Q: What does vdW-DF give for fluorite-type CoSi2 (Fm-3m) (-3% biaxial strain in the (001) plane)?
A: The softest optical mode frequency at q = 0 (negative if unstable) is 284.1 1/cm.

Task: estimate the PBEsol result for KAgTa2O6 (R32, rhombohedral) (remark: doubtful).
Answer: electron effective mass 0.46 m0

Task: estimate the LAK result for Sr3Hf2SnO9 (P4/mmm, tetragonal) (at 5 GPa).
Answer: hole effective mass (harmonic mean over directions) 1.325 m0

Task: estimate the PET-OMat-S (machine-learned potential) result for Co7Ni (Pmm2).
Answer: bulk modulus B_0 155 GPa

Q: What does PBEsol give for HfTi2V3N6 (C2/m, monoclinic) (-2% uniaxial strain along [001])?
A: The V/N is 9 Å³ per atom.

Task: estimate the r²SCAN+D3(BJ) result for WTaSe2Te2 (P-6m2, hexagonal).
Answer: formation enthalpy -0.4 eV/atom

Task: estimate the MACE-MPA-0 (machine-learned potential) result for InAuO (Cmme, orthorhombic).
Answer: highest phonon frequency at q = 0 for the cell used in the calculation 543.0 1/cm

Task: estimate the PBE result for Hg2Zn3SeTe4 (Imm2, orthorhombic) (-3% biaxial strain in the (001) plane).
Answer: V/N 31 Å³ per atom

Q: What does BLYP give for t-hafnium dioxide?
A: The V/N is 12 Å³ per atom.
Experiment gives HfO2 (P21/c) a volume of 11.53 Å³/atom (diffraction).

Task: estimate the LDA result for ZrTiNi2Si4 (Pm, monoclinic).
Answer: density of electronic states g(E) within roughly 0.2 eV on either side of the Fermi level 0.328 states/eV per atom

Q: What does PET-MAD-S 1.6 (machine-learned potential) give for cadmium indium selenide (I-42m, tetragonal)?
A: The V/N is 29 Å³ per atom.

Q: What does HSE06 give for Mo4AlS8 (F-43m)?
A: The total magnetic moment per atom is 0.1 μB/atom.

Q: What does GLLB-SC give for CdZnS2 (P3m1) (+0.75% uniaxial strain along [1-100])?
A: The hole effective mass (harmonic mean over directions) is 0.497 m0.

Task: estimate the revTPSS result for tetragonal potassium hexafluoroantimonate(V) (P42/mcm, tetragonal) (at 10 GPa).
Answer: hole effective mass (harmonic mean over directions) 4.088 m0

Q: What does GW (G₀W₀@PBE) give for Al3As2Sb (P3m1, trigonal) (-4.5% biaxial strain in the (11-20) plane, other dimensions held)?
A: The theoretical bandgap is 0.8 eV.

Task: estimate the PBE result for NbNiAl2 (I-4m2, tetragonal).
Answer: density of electronic states g(E) within roughly 0.2 eV on either side of the Fermi level 0.867 states/eV per atom and average Fermi velocity 2.878 10⁵ m/s

Q: What does PBEsol give for WVO4 (Cmmm, orthorhombic) (spins alternating (110) planes)?
A: The total magnetic moment per atom is 0.0 μB/atom.

Q: What does PBE give for rhombohedral barium titanium oxide (-1.6% uniaxial strain along [0001])?
A: The V/N is 13 Å³ per atom.
In experiments on unstrained BaTiO3 (R3m), the volume is 12.84 Å³/atom (diffraction).

Q: What does PBE give for Ti3C2Al MAX phase?
A: The formation enthalpy is -0.8 eV/atom.

Q: What does PET-OMat-S (machine-learned potential) give for W4CoNi (R-3m, rhombohedral)?
A: The V/N is 16 Å³ per atom.

Task: estimate the PBE result for NaLiNi4O6 (P-3m1).
Answer: largest local spin magnetic moment μ_spin 1.166 μB

Q: What does PBE give for SiGe (Cm, monoclinic) (+4.5% shear strain between [010] and [001])?
A: The strain energy per atom is 6.937 meV atom⁻¹ and the shearing stress is 2.228 GPa.

Q: What does PBE+D4 give for Ga2PN (P-4m2, tetragonal)?
A: The V/N is 16 Å³ per atom.

Q: What does HSE06 give for Li8ZrO6 (R-3)?
A: The theoretical smallest valence-to-conduction band gap at the same k-point is 6.947 eV.